With PBEsol, we obtain for V6N (P-31m) a softest optical mode frequency at q = 0 (negative if unstable) of -70.29 cm^-1.
With PET-OMat-S (machine-learned potential), we obtain for IrNiSi4 (P4/mmm) a softest optical mode frequency at q = 0 (negative if unstable) of 122.9 cm^-1.
With SevenNet-0 (machine-learned potential), we obtain for AgNiSb2 (P-3m1) a softest optical mode frequency at q = 0 (negative if unstable) of 47.30 cm^-1.
Calculations on wurtzite MgSe (P63mc) (-3% biaxial strain in the (10-10) plane) with r2SCAN yield a softest optical mode frequency at q = 0 (negative if unstable) of 56.91 cm^-1.
Calculations on 2H-WS2 (P63/mmc) (-1.5% uniaxial strain along [1-100]) with r2SCAN+D3(BJ) yield a softest optical mode frequency at q = 0 (negative if unstable) of 25.91 cm^-1, an average lattice thermal conductivity at 300 K of 133.9 W/m·K, a lattice thermal conductivity κ⊥ (normal to c) at 300 K of 199.2 W/m·K, a phonon thermal conductivity along the c-axis at 300 K of 3.398 W/m·K and a lattice thermal conductivity (κxx + κyy + κzz)/3 at 300 K with one isotope per element of 183.5 W/m·K. Experimentally, unstrained WS2 (P63/mmc) has a thermal conductivity of 53 W/(m K) (bilayer), a thermal conductivity of 124 W/(m K) (in the basal plane, 295 K) and a thermal conductivity of 2.9 W/(m K) (along c, 295 K, frequency-domain thermoreflectance).
With PET-OMat-S (machine-learned potential), we obtain for VPd7 (Fm-3m) a softest optical mode frequency at q = 0 (negative if unstable) of 50.91 cm^-1.
With SevenNet-l3i5 (machine-learned potential), we obtain for B2NP (I-42d) a softest optical mode frequency at q = 0 (negative if unstable) of 386.1 cm^-1.
With PBEsol, we obtain for α-ZnP2 (P43212) a softest optical mode frequency at q = 0 (negative if unstable) of 57.57 cm^-1, an average high-frequency dielectric constant of 10.31 and an orientationally averaged refractive index in the long-wavelength limit of 3.211. Experimentally, it has a refractive index of 3.28 (single crystal, at 632.8 nm, in the basal plane, 293 K).
Calculations on SnGe2Si5 (Pmm2) with PET-OMat-S (machine-learned potential) yield a softest optical mode frequency at q = 0 (negative if unstable) of 69.91 cm^-1.
With PET-OMAD-S (machine-learned potential), we obtain for MgScNO (P4/mmm) (at 10 GPa) a softest optical mode frequency at q = 0 (negative if unstable) of 261.7 cm^-1, an average lattice thermal conductivity at 300 K of 36.36 W/m·K, a lattice thermal conductivity κ⊥ (normal to c) at 300 K of 37.85 W/m·K, a phonon thermal conductivity along the c-axis at 300 K of 33.38 W/m·K and a lattice thermal conductivity (κxx + κyy + κzz)/3 at 300 K with one isotope per element of 38.25 W/m·K.
With HISS, we obtain for Rb5AuO2Te (P4/mmm) (on the lattice of Rb5AgO2Te) a softest optical mode frequency at q = 0 (negative if unstable) of 45.00 cm^-1.
With r2SCAN, we obtain for γ′-Ni3Al (Pm-3m) (+1.6% biaxial strain in the (001) plane) a softest optical mode frequency at q = 0 (negative if unstable) of 207.1 cm^-1.
With PET-OMat-S (machine-learned potential), we obtain for KLaS2 (R-3m) (+3% uniaxial strain along [1-100], other dimensions held) a softest optical mode frequency at q = 0 (negative if unstable) of 78.54 cm^-1.
With PBEsol, we obtain for SrTi2N3 (Immm) a softest optical mode frequency at q = 0 (negative if unstable) of 140.5 cm^-1, a λe-ph of 0.319 and an electron mean free path at 300 K of 6.168 nm.
With HSE06, we obtain for Ag5Al (P4/mmm) (at 6 GPa) a softest optical mode frequency at q = 0 (negative if unstable) of 64.80 cm^-1.
Calculations on Al4As3Sb (Pmm2) (at 4.5 GPa) with r2SCAN yield a softest optical mode frequency at q = 0 (negative if unstable) of 68.08 cm^-1, an average lattice thermal conductivity at 300 K of 50.89 W/m·K and a lattice thermal conductivity (κxx + κyy + κzz)/3 at 300 K with one isotope per element of 51.57 W/m·K.
Calculations on Hf5Zn (P-62m) with PET-MAD-S 1.6 (machine-learned potential) yield a softest optical mode frequency at q = 0 (negative if unstable) of 73.83 cm^-1.
Calculations on Cr4Ru (I4/m) (+2% biaxial strain in the (001) plane, other dimensions held) with r2SCAN yield a softest optical mode frequency at q = 0 (negative if unstable) of 160.3 cm^-1.
With r2SCAN, we obtain for Zr4AuCu (I422) a softest optical mode frequency at q = 0 (negative if unstable) of 82.08 cm^-1.
Calculations on Sn2Ge3S2Te3 (Cm) with PBEsol yield a softest optical mode frequency at q = 0 (negative if unstable) of 34.75 cm^-1.
With PBEsol, we obtain for ScPtCuIn (F-43m) a softest optical mode frequency at q = 0 (negative if unstable) of 83.07 cm^-1.
Calculations on Mg5O2Te3 (I-4m2) with HISS yield a softest optical mode frequency at q = 0 (negative if unstable) of 20.68 cm^-1.
Calculations on FePt4 (I4/m) with r2SCAN yield a softest optical mode frequency at q = 0 (negative if unstable) of 92.72 cm^-1.
Calculations on HfIn5 (Cmmm) with r2SCAN yield a softest optical mode frequency at q = 0 (negative if unstable) of 32.21 cm^-1.